DFT (LDA) predicts that a Cd atom occupying an Al lattice site (CdAl) in rhombohedral ScGaAlInO$_{6}$ [R3] (1 out of 4) has a calculated widest gap in the density of states around E$_{F}$ of 2.793 eV and a calculated HOMO-LUMO gap of 0.000 eV.
DFT (r2SCAN) gives the (10-10) surface of NbMo2 [P-3m1] (3.9 Å film) a specific surface energy of 3.0 J m⁻².
DFT (LDA) gives orthorhombic ordered Cd$_{0.4}$Zn$_{0.6}$Se$_{0.8}$Te$_{0.2}$(100) [Imm2] (6.3 Å thick film) an electron affinity χ of 4.2 eV.
DFT-PBEsol gives cubic Ti$_{3}$CrN$_{4}$ [Pm-3m] a ΔH$_{f}$ of -1.6 eV atom⁻¹.
In the lab, Ag (Fm-3m) shows a mean surface energy of 1.14 J/m² (crystal-vapor). PET-OMat-S (machine-learned potential) predicts that 4H-Ag(0001) (7.0 Å thick film) has a specific surface energy of 0.7 J m⁻².
DFT-PBEsol gives hexagonal TaWN$_{2}$ [P-6m2] a ΔH$_{f}$ of -0.8 eV atom⁻¹.
DFT-PBEsol gives monoclinic HfTa$_{2}$Mo$_{2}$WC$_{6}$ [Pm] an atomic volume of 11 Å3/atom.
DFT-PBE gives trigonal ordered Mg$_{0.5}$Cd$_{0.5}$Se$_{0.75}$Te$_{0.25}$(11-20) [P3m1] (8.8 Å thick film) a mean NN distance of 2.606 Å, a film thickness measured between the outermost atomic centers of 7.448 Å and a minimum atomic pair distance r$_{min}$ of 2.505 Å.
DFT-PBEsol gives monoclinic BaBiO$_{3}$ [C2/m] a near-Fermi-level density of states (DOS, window half-width ≈ 0.4 eV) of 0.070 states/eV per atom.
DFT (LDA) predicts that a sheet of ScSbSe2Te (remark: doubtful) has a VBM depth below vacuum of 4.8 eV.
DFT-PBE predicts that monoclinic Sc$_{2}$TiSiO$_{7}$(010) [Cm] (8.7 Å thick film) has an electron affinity χ of 2.5 eV.
DFT (r2SCAN) gives hcp Hf(10-10) (13.7 Å thick film) a near-Fermi-level density of states (DOS, window half-width ≈ 0.2 eV) of 1.105 states/eV per atom.
DFT-PBE gives trigonal TaNbC [P3m1] a near-Fermi-level density of states (DOS, window half-width ≈ 0.2 eV) of 0.295 states/eV per atom.
DFT (LDA) gives the (11-20) surface of In2CS [R3m] (7.6 Å film) (remark: doubtful: it includes the strain energy of another functional's geometry) a specific surface energy of 1.0 J m⁻².
HSE06@PBE gives orthorhombic ordered Sn$_{0.5}$Si$_{0.5}$O$_{2}$(010) [Cmmm] (9.7 Å thick film) a calculated E$_{g}$^dir of 3.131 eV.
DFT (r2SCAN) gives a S atom occupying a Cl lattice site (SCl) in gamma-CuCl (1 out of 16) an a of 5.355 Å, an average distance from the dopant site to its 4 nearest neighbors of 2.154 Å and a change in average atomic volume of -0.150 %.
DFT (r2SCAN) predicts that orthorhombic ordered Mg$_{0.25}$Cd$_{0.25}$Zn$_{0.5}$O(010) [Amm2] (4.0 Å thick film) has a mean NN distance of 1.940 Å, a film thickness measured between the outermost atomic centers of 2.784 Å and a minimum atomic pair distance r$_{min}$ of 1.913 Å.
Stillinger-Weber (force field) predicts that monoclinic ordered Zn$_{0.5}$Hg$_{0.5}$S$_{0.5}$Te$_{0.25}$Se$_{0.25}$ [Pm] has an atomic volume of 25 Å3/atom.
DFT-PBE predicts that hexagonal LiScS$_{2}$(11-20) [P-6m2] (8.7 Å thick film) (remark: doubtful: it includes the strain energy of another functional's geometry) has a specific surface energy of 0.3 J m⁻².
r2SCAN+rVV10 predicts that a sheet of PbBr2 has a highest zone-center phonon frequency of the computed cell of 146.2 1/cm.
AM05 gives a Mn atom occupying a W lattice site (MnW) in tetragonal ordered W$_{0.5}$Mo$_{0.5}$GeSi [P4mm] (1 out of 4) a near-Fermi-level density of states (DOS, window half-width ≈ 0.4 eV) of 0.232 states/eV per atom, a spin polarization near E$_{F}$ of 5.94 %, a net spin magnetization integrated over the cell of 0.749 Bohr magnetons and a maximum spin magnetic moment on a single atom of 0.838 Bohr magnetons.
Measurements on Si (Fd-3m) find a volume of 20.02 Å³/atom (300 K, diffraction). PET-OMat-S (machine-learned potential) gives diamond cubic Si [Fd-3m] an atomic volume of 20 Å3/atom.
DFT-PBE predicts that theta-Al$_{2}$O$_{3}$(001) (11.0 Å thick film) has a VBM depth below vacuum of 6.6 eV.
DFT-PBE predicts that Ti substituting for Al (next to 4 P) in Al2PAs [P-4m2] (1 in 16) has a net spin magnetization integrated over the cell of 1 Bohr magnetons and a maximum spin magnetic moment on a single atom of 0.680 Bohr magnetons.